DFT results

Co4Mn3Si in I4/mmm / r2SCAN+rVV10 / volume: 11.1 A^3/atom
Al2NiMo in Fm-3m / HSE06 / volume: 13.4 A^3/atom
SrNi3 in R-3m / r2SCAN / volume: 18.0 A^3/atom
In3Sc2YN6 in P3m1 / r2SCAN+rVV10 / volume: 12.4 A^3/atom
CaCo2Si2 in I4/mmm, -1.2% biaxial strain in the (001) plane / PBEsol / volume: 14.3 A^3/atom
ordered Zn0.75Hg0.25Te in R3m / r2SCAN / volume: 30.2 A^3/atom
AlGaPBi in Cc / r2SCAN / volume: 25.5 A^3/atom
In2Cu2Zn2TiZr in P-4m2 / vdW-DF3-opt2 / volume: 16.3 A^3/atom
TiAg2MgS4 in I-4 / OFR2 / volume: 22.1 A^3/atom
WVSe2Te2 in P3m1 / SCAN+rVV10 / volume: 22.9 A^3/atom
CdRb2F2Cl2 in I4/mmm / r2SCAN+D3(BJ) / volume: 23.3 A^3/atom
Al2MgS4 in P-42m / PBEsol / volume: 21.4 A^3/atom; vs experiment: Al2MgS4 (Pnma): volume = 19.10 Å³/atom (diffraction)